{"formula": "ScTi5N6", "sg": "C2/m", "case": "(131) surface", "xc": "r²SCAN", "surface energy σ [J m-2]": 1.47}
{"formula": "As₂BaNi₂O₈", "sg": "R-3, #148", "xc": "r²SCAN+U", "elastic shear modulus [GPa]": 45, "Young's modulus [GPa]": 112}
{"formula": "CuSeO3", "sg": "P-1", "experimental value": "CuSeO3 (Pnma): saturation moment per atom = 0.16 μB (powder, SQUID magnetometry in 1 T)", "xc": "r²SCAN", "magnetic moment per atom [Bohr magnetons per atom]": 0.00}
{"formula": "DyN₂U", "sg": "R-3m, #166", "xc": "r²SCAN", "elastic shear modulus [GPa]": 110, "Young's modulus [GPa]": 274}
{"formula": "(001) Ba₂O₄Sc surface", "sg": "I4/mmm, #139", "xc": "r²SCAN", "E_vac − EF [eV]": 4.05}
{"formula": "ZrTiCr4", "sg": "P-3m1", "xc": "r²SCAN", "magnetic moment per atom [Bohr magnetons per atom]": 0.00}
{"formula": "K2NiF4-type dibarium stannate", "xc": "HSE", "calculated bandgap energy [eV]": 4.37}
{"formula": "ZrNbCu", "sg": "P4/nmm", "case": "(110) surface", "xc": "r²SCAN", "E_vac − EF [eV]": 4.25}
{"formula": "monoclinic lanthanum orthotantalate", "sg": "P2₁/c, #14", "xc": "HSE", "calculated bandgap energy [eV]": 5.06}
{"formula": "P2-NaCoO2", "sg": "P63/mmc", "xc": "the RPA on formation and cohesion (on r²SCAN's orbitals)", "remark": "from ferromagnetic hcp Co", "ΔEf^RPA [eV per atom]": -1.531}
{"formula": "FeMg₃O₄", "sg": "C2/m, #12", "case": "start: HSE06", "xc": "spin-polarised G₀W₀@HSE06 (with r²SCAN+U's spin-orbit coupling added)", "fundamental gap from one-shot GW on top of HSE06 including spin–orbit effects [eV]": 3.81, "conduction band edge spin splitting (HSE06+G0W0 with SOC) [eV]": 0.00, "onset of unoccupied d states measured from EC (G0W0+SOC, HSE06 starting point) [eV]": 0.23}
{"formula": "Se₄Sn₂Zr", "sg": "Pbam, #55", "case": "without spin polarization", "xc": "r²SCAN+rVV10", "volume per atom [Å³ per atom]": 30.0}
{"formula": "D019 InNi₃", "xc": "r²SCAN", "magnetic moment per atom [Bohr magnetons per atom]": 0.00}
{"formula": "Sc6MnSb2", "sg": "P-62m", "xc": "r²SCAN", "heat of formation [eV per atom]": -0.65}
{"formula": "GaMn₃", "sg": "I4/mmm, #139", "xc": "r²SCAN", "compression modulus [GPa]": 76}
{"formula": "(10-12) CuSiY surface", "sg": "P6₃/mmc, #194", "xc": "r²SCAN", "surface energy σ [J m-2]": 1.41}
{"formula": "BaAg2SiTe4", "sg": "I222", "xc": "r²SCAN+rVV10", "mass density [g/cc]": 5.88, "energy above the lowest-energy combination of other phases [meV atom⁻¹]": 13, "cohesive energy Ec [eV per atom]": 3.54}
{"formula": "SrTe₂", "sg": "I4/mcm, #140", "xc": "r²SCAN+U+rVV10", "volume per atom [Å³ per atom]": 34.5}
{"formula": "trinickel silicide (Ni₃Si)", "sg": "P6₃/mmc, #194", "case": "(30-31) face, without spin polarization", "xc": "r²SCAN", "E_vac − EF [eV]": 4.86}
{"formula": "Mo₃Ta₂", "sg": "I4/mmm, #139", "xc": "r²SCAN", "volume per atom [Å³ per atom]": 16.4}
{"formula": "BH₃Li", "sg": "C2/m, #12", "xc": "r²SCAN+rVV10", "mass density [g/cc]": 0.97, "energy above the lowest-energy combination of other phases [meV atom⁻¹]": 6, "cohesive energy Ec [eV per atom]": 3.36}
{"formula": "(111) CaCrLaO₆Ti surface", "sg": "Pc, #7", "xc": "r²SCAN+U", "surface energy σ [J m-2]": 1.43}
{"formula": "CuLa₂S₄", "sg": "P2₁/c, #14", "xc": "r²SCAN+rVV10", "mass density [g/cc]": 5.09, "energy above the lowest-energy combination of other phases [meV atom⁻¹]": 1, "cohesive energy Ec [eV per atom]": 5.46}
{"formula": "half-Heusler RuSbV", "xc": "r²SCAN", "remark": "the crystal is unstable", "decomposition energy for release of solid Sb [eV per Sb atom]": 0.09}